First-principles data

When AlTaN2 (P63/mmc) is calculated with HSE06 hybrid DFT, the calculated minimum direct band gap is 2.20 eV.

When beta-K2SO4-type dicesium zinc tetrachloride is calculated with HSE06 hybrid DFT, the calculated minimum direct band gap is 6.11 eV.

Measurements on AgBr (Fm-3m) find a band gap of 2.69 eV (an indirect gap, at 4.2 K, by optical absorption, on a pure crystal). Measurements on AgBr (phase not stated) find a smallest direct gap of 4.44 eV (4.2 K, exciton peak plus binding energy, optical absorption). We ran HSE06 hybrid DFT on rock-salt AgBr (Fm-3m) and found that its calculated minimum direct band gap is 3.77 eV and its calculated E_gap with SO coupling is 1.92 eV.

We ran HSE06 hybrid DFT on CdCo2O4 (Fd-3m) and found that its calculated minimum direct band gap is 3.87 eV.

When TaVO5 (P4/n, No. 85) is calculated with HSE06 hybrid DFT, the calculated minimum direct band gap is 3.44 eV.

When RbKS (Pnma, No. 62) is calculated with HSE06 hybrid DFT, the calculated minimum direct band gap is 3.41 eV.

When Y2PoO2 (I4/mmm) is calculated with HSE06 hybrid DFT, the calculated minimum direct band gap is 2.40 eV, the ρ is 7.04 g/cm^3 and the formation energy ΔEcp relative to the most competing phases is -106 meV atom⁻¹.

When calcite-type gallium borate is calculated with HSE06 hybrid DFT, the calculated minimum direct band gap is 6.26 eV.

We ran HSE06 hybrid DFT on NaGaI2 (Cmcm) and found that its calculated minimum direct band gap is 2.34 eV.

When calcium gallate (CaGa2O4) (Fd-3m, No. 227) is calculated with HSE06 hybrid DFT, the calculated minimum direct band gap is 4.59 eV.

Experimentally, BN (R3m) has a density of 2.25 g/cm³ (rhombohedral). Experimentally, BN (hexagonal (h-BN), P63/mmc) has a smallest direct gap of 6.4 eV (film, 300 K, photocurrent spectroscopy). When r-boron nitride is calculated with HSE06+D3, the calculated minimum direct band gap is 6.14 eV, the ρ is 2.34 g/cm^3 and the formation energy ΔEcp relative to the most competing phases is 29 meV atom⁻¹.

We ran HSE06 hybrid DFT on Cu4HfTe4 (P-43m) and found that its calculated minimum direct band gap is 2.31 eV.

When Rb2CdBr6 (P21/c) is calculated with HSE06 hybrid DFT, the calculated minimum direct band gap is 2.75 eV.

We ran r²SCAN+rVV10 on OsTeS (P213) and found that its calculated minimum direct band gap is 0.64 eV.

We ran HSE06 hybrid DFT on zinc metaborate (ZnB2O4) (I-4, No. 82) and found that its calculated minimum direct band gap is 7.35 eV.

When TlCdBr3 (Pnma, No. 62) is calculated with HSE06 hybrid DFT, the calculated minimum direct band gap is 3.63 eV.

We ran HSE06 hybrid DFT on Ge6XeO12 (I-43m, No. 217) and found that its calculated minimum direct band gap is 5.27 eV.

We ran HSE06 hybrid DFT on Na2PdP2 (Cmcm) and found that its calculated minimum direct band gap is 1.07 eV.

We ran HSE06 hybrid DFT on Lu3O3SCl (R-3m, No. 166) and found that its calculated minimum direct band gap is 4.35 eV.

We ran HSE06 hybrid DFT on Cd3Te2Cl2 (I213) and found that its calculated minimum direct band gap is 2.63 eV.

We ran HSE06 hybrid DFT on Na3VO4 (I-42m) and found that its calculated minimum direct band gap is 5.22 eV.

When Zn2TeCl2 (I-4m2) is calculated with HSE06 hybrid DFT, the calculated minimum direct band gap is 2.61 eV.

When GeNF (R-3m, No. 166) is calculated with r²SCAN+rVV10, the calculated minimum direct band gap is 3.79 eV.

When Li2VO2 (P-3m1, No. 164) is calculated with r2SCAN meta-GGA, the calculated minimum direct band gap is 2.54 eV.

When calcium hexafluoroplatinate (CaPtF6) (R-3, No. 148) is calculated with HSE06 hybrid DFT, the calculated minimum direct band gap is 4.99 eV.

We ran HSE06+D3 on TaS2I2 (C2/m, No. 12) and found that its calculated minimum direct band gap is 2.29 eV, its ρ is 6.18 g/cm^3 and its formation energy ΔEcp relative to the most competing phases is 21 meV atom⁻¹.

When LiGaP2S6 (P312, No. 149) is calculated with HSE06 hybrid DFT, the calculated minimum direct band gap is 2.77 eV.

When farringtonite Mg3(PO4)2 (P21/c) is calculated with HSE06 hybrid DFT, the calculated minimum direct band gap is 7.19 eV.

We ran r2SCAN meta-GGA on Zn4S3 (P-43m, No. 215) and found that its calculated minimum direct band gap is 1.03 eV.

When K2Hg(SeO3)2 (R-3m, No. 166) is calculated with HSE06 hybrid DFT, the calculated minimum direct band gap is 3.80 eV.

When AgInTe2 (I-42d) is measured, the smallest direct gap is 1.12 eV (300 K, absorption). We ran HSE06 hybrid DFT on silver indium telluride (AgInTe2) (I-42d, No. 122) and found that its calculated minimum direct band gap is 0.99 eV.

We ran HSE06 hybrid DFT on LaBiCl6 (P-6, No. 174) and found that its calculated minimum direct band gap is 4.40 eV.